DFT results

## Na$_2$ZnSnS$_4$ [I$\bar{4}$2m]
DFT-r2SCAN results
V/N: 24.8 Å^3/atom

## NiGeSb [R$\bar{3}$m]
DFT (LDA) results
V/N: 18.5 Å^3/atom

## ZrRh2Ga [Immm]
PET-MAD-S 1.6 (machine-learned potential) results
V/N: 15.6 Å^3/atom

## Sc$_4$Te$_7$Se [Cm]
BEEF-vdW results
V/N: 27.1 Å^3/atom

## BaB$_2$ZrS$_3$O$_3$ [P1]
DFT-r2SCAN results
V/N: 17.8 Å^3/atom

## BaRa3F8 [Pm-3m]
DFT-r2SCAN results
V/N: 21.3 Å^3/atom

## tetragonal H$_4$NBr, -0.75% [100] uniaxial strain
HSE06+D3 results
V/N: 11.2 Å^3/atom
experimental value: unstrained H4NBr (P4/nmm): volume = 11.70 Å³/atom (diffraction)

## Hf$_3$Pt$_3$Ge$_2$C [I$\bar{4}$m2]
DFT-r2SCAN results
V/N: 18.3 Å^3/atom

## Cu$_2$HgSiSeTe$_3$ [Cm]
DFT-r2SCAN results
V/N: 26.6 Å^3/atom

## HfRu2Ga [Immm]
DFT-PBEsol results
V/N: 14.9 Å^3/atom

## InGa$_2$TeSe$_2$ [P3m1]
MACE-MPA-0+D3(BJ) (machine-learned potential) results
V/N: 28.0 Å^3/atom

## CaMgLa$_2$ [Pmm2]
PET-OMat-S (machine-learned potential) results
V/N: 34.1 Å^3/atom

## ε-Cu$_3$Sn [Pmmn], -3.6% (010) biaxial strain
DFT-r2SCAN results
V/N: 13.7 Å^3/atom
experimental value: unstrained Cu3Sn (Pmmn): volume = 14.05 Å³/atom (diffraction)

## In$_3$GaN$_3$Sb [Pm]
DFT-HSE06 results
V/N: 19.2 Å^3/atom

## Sc$_3$ZrN$_4$ [Cmmm]
DFT-HSE06 results
V/N: 11.4 Å^3/atom

## EuAl$_2$GaSi [I4mm]
LDA+U results
V/N: 18.9 Å^3/atom

## wurtzite boron phosphide, +1.5% (10$\bar{1}$0) biaxial strain
r²SCAN0 results
V/N: 11.8 Å^3/atom
experimental value: unstrained BP (F-43m): volume = 11.68 Å³/atom (diffraction)

## MgCd$_3$SeS$_3$ [R3m]
WC results
V/N: 25.3 Å^3/atom

## SrRu$_2$GeAs [I4mm], +2% (001) biaxial strain
DFT (LDA) results
V/N: 18.7 Å^3/atom

## RbLiCaSe2 [I-4m2]
PET-OMAD-S (machine-learned potential) results
V/N: 29.8 Å^3/atom

## In$_3$GaSe$_2$S$_2$ [R3m], -1% (0001) biaxial strain
HSE06+D3(BJ) results
V/N: 25.2 Å^3/atom

## InSb (indium antimonide), -2% [110] uniaxial strain
PET-OMAD-S+D3(BJ) (machine-learned potential) results
V/N: 33.0 Å^3/atom
experimental value: unstrained InSb (F-43m): volume = 33.85 Å³/atom (diffraction)

## W$_2$OF$_8$ [C2/m]
DFT (LDA) results
V/N: 13.7 Å^3/atom

## Pd$_3$Sn [Pmmn]
PET-OMAD-S (machine-learned potential) results
V/N: 15.7 Å^3/atom
experimental value: Pd3Sn (Pm-3m): volume = 15.71 Å³/atom (diffraction)